First-principles data

Calculations on NaSbTe2 [R3m] with rMGGAC yield a reciprocal of the direction-averaged inverse hole effective mass of 0.521 m_0. Calculations on Cs2Na2HfTe4 [C222] with HSE yield a lattice constant a of 7.300 angstrom, a b of 15.38 angstrom, a c lattice constant of 7.254 angstrom, a ρ_calc of 4.080 g cm⁻³ and a mean nearest-neighbour distance of 3.092 angstrom. Calculations on Ta2Fe3Ni [R-3m] (120° magnetic order) with LDA yield a mean density of states in a window of roughly ±0.2 eV centred on EF of 1.844 states/eV per atom. Calculations on UCo3 [R-3m] (+4.5% biaxial strain in the (0001) plane) with GGA-PBEsol yield a lattice constant a of 4.924 angstrom, a c lattice constant of 22.93 angstrom, a ρ_calc of 12.88 g cm⁻³, a mean nearest-neighbour distance of 2.478 angstrom, a shortest bond length from U to its first coordination sphere of 2.785 angstrom and a d_max from U to its first coordination shell of 3.197 angstrom. Measurements on unstrained UCo3 (PuNi3 type, R-3m) find a = 4.849, c = 24.317 Å (X-ray diffraction). With GGA-PBEsol, we obtain for Mg2SiO4 [Fd-3m] a cell volume per atom of 9 Å3/atom. As measured, Mg2SiO4 (Fd-3m) has a volume of 9.36 Å³/atom (diffraction). With vdW-DF3-opt1, we obtain for HfMo6P4 [P-6m2] a cell volume per atom of 15 Å3/atom. With HSE, we obtain for PuGe [Pnma] ((100) biaxial strain, ε = +1%) a total magnetic moment per atom of 2.9 μB per atom. Calculations on ScAsO3 [R3m] with LDA yield an average electron effective mass of 1.05 m_0. With HSE06+BSE, we obtain for CaPS3 [R-3] a binding energy E_bind of the lowest momentum-direct exciton of 0.640 eV and a BSE refractive index at 589 nm of 2.380. With LDA, we obtain for GaBP2 [P3m1] ((11-20) biaxial strain, ε = +0.8%) an E_strained − E_unstrained of 1.611 meV per atom and a mean in-plane stress (negative in compression) of 2.196 GPa. Calculations on chalcopyrite CdGeP2 [I-42d] ((110) biaxial strain, ε = +0.8%) with HSE yield an out-of-plane strain ε⊥ for the (110) orientation of -0.518 %. With r²SCAN, we obtain for SnTe [P6_3/mmc] (cell parameters taken from PbTe) a mean density of states in a window of roughly ±0.2 eV centred on EF of 0.115 states/eV per atom, a Voigt–Reuss–Hill shear modulus of 19.45 GPa, a VRH-averaged elastic modulus E of 48.18 GPa, an elastic stiffness coefficient c11 of 45.86 GPa, an elastic stiffness coefficient c12 of 16.47 GPa and an elastic stiffness coefficient c13 of 23.56 GPa. Experiment gives unstrained SnTe (Fm-3m) a shear modulus of 19.7 GPa (ultrasonic pulse echo) and a Young's modulus of 51.2 GPa (ultrasonic pulse echo). With r²SCAN, we obtain for Cu2TiSeTe2 [Cmc21] (-1.5% uniaxial strain along [010]) a cell volume per atom of 21 Å3/atom. With PET-OMat-S (machine-learned potential), we obtain for Nb3Mn5Co3Zn [P3m1] ([0001] axis strained uniaxially by +0.75%) an E_strained − E_unstrained of 0.559 meV per atom and an axial stress under uniaxial loading (tensile positive) of 1.768 GPa. With PET-MAD-S 1.6+D3(BJ) (machine-learned potential), we obtain for C5H5I3GaN [P2_1/c] a bulk modulus K of 8 GPa. Calculations on Cu5Co7 [P3m1] (cell parameters taken from Rh5Co7) with LDA yield a mean density of states in a window of roughly ±0.4 eV centred on EF of 1.011 states/eV per atom, an electron spin polarization in an energy window around EF of -58.22 % and a largest single-site spin moment (m_max) of 1.623 Bohr magnetons. Calculations on Sr2PbS3 [Immm] with GGA-PBEsol yield a reciprocal of the direction-averaged inverse hole effective mass of 0.418 m_0, a Voigt–Reuss–Hill shear modulus of 31.90 GPa, a VRH-averaged elastic modulus E of 80.32 GPa, a highest zone-center phonon frequency of the computed cell of 228.1 cm⁻¹, an isotropic Poisson ratio (VRH) of 0.259 and a speed of sound (longitudinal, polycrystalline) of 4.418 km/s. With PET-MAD-S 1.6+D3(BJ) (machine-learned potential), we obtain for KSbF6 [Fm-3m] ([001] axis strained uniaxially by +0.5%) a cell volume per atom of 23 Å3/atom. With HSE, we obtain for WRuCu [I4mm] a mean density of states in a window of roughly ±0.2 eV centred on EF of 0.535 states/eV per atom and a mean Fermi velocity ⟨vF⟩ of 3.626 10⁵ m/s. Calculations on Sc3PTe2 [C2/c] with GGA-PBEsol yield a mean density of states in a window of roughly ±0.4 eV centred on EF of 0.508 states/eV per atom. With LDA, we obtain for Co6Sn5Al [Cmmm] (no spin) (remark: doubtful: it includes the strain energy of another functional's geometry) a ΔE vs. the FM-initialized calculation of -7.31 meV per Co atom. With GGA-PBEsol, we obtain for Cr3Pd7 [C2/m] (spin polarization neglected) a mean density of states in a window of roughly ±0.4 eV centred on EF of 1.337 states/eV per atom and a total energy with respect to the ferromagnetically initialized calculation of 280.5 meV per Cr atom. Calculations on CaLaAg2Pb2 [P-3m1] with HSE yield a calculated energy gap of 0.0 eV. Calculations on PbCdSnS3 [P3m1] with HSE yield a cell volume per atom of 24 Å3/atom.